DFT (r2SCAN) run on rock-salt InAs (remark: without LO-TO splitting) finished: highest Γ-point phonon frequency = 113 cm-1 [experiment: InAs (zinc blende, F-43m): highest zone-centre phonon = 218.7 cm⁻¹ (300 K, micro-Raman backscattering)]
DFT (r2SCAN) run on Sn3(PO4)F3 (space group R3) (remark: without LO-TO splitting) finished: highest Γ-point phonon frequency = 1045 cm-1 [experiment: highest zone-centre phonon = 1058 cm⁻¹ (powder, FTIR absorption in KBr)]
DFT (r2SCAN) run on KCu3Se2 (space group C2/m) (remark: has imaginary modes; without LO-TO splitting) finished: highest Γ-point phonon frequency = 221 cm-1
DFT (r2SCAN) run on TaLuO₄ (space group #14) (remark: without LO-TO splitting) finished: highest Γ-point phonon frequency = 869 cm-1
PBEsol+U run on pyrochlore Ru₂Nd₂O₇ (remark: without LO-TO splitting) finished: highest Γ-point phonon frequency = 668 cm-1
DFT (r2SCAN) run on K2In2B2P4O16(OH)2 (space group P-1) (remark: without LO-TO splitting) finished: highest Γ-point phonon frequency = 3724 cm-1
r²SCAN+rVV10 run on Cu2Ga2Te3S (space group C2) (remark: without LO-TO splitting) finished: highest Γ-point phonon frequency = 309 cm-1
DFT (r2SCAN) run on Sr2GeO4 (space group Ama2) (remark: without LO-TO splitting) finished: highest Γ-point phonon frequency = 748 cm-1
r²SCAN+rVV10 run on Cr₂MgTe₄ (space group #227) (remark: without LO-TO splitting) finished: highest Γ-point phonon frequency = 263 cm-1
DFT (r2SCAN) run on Cr₃Mg₂YS₈ (space group #166) (remark: without LO-TO splitting) finished: highest Γ-point phonon frequency = 377 cm-1
DFT (r2SCAN) run on VAu2 (space group Immm) (remark: without LO-TO splitting) finished: highest Γ-point phonon frequency = 198 cm-1
DFT (r2SCAN) run on V₂YGdO₈ (space group #119) (remark: without LO-TO splitting) finished: highest Γ-point phonon frequency = 910 cm-1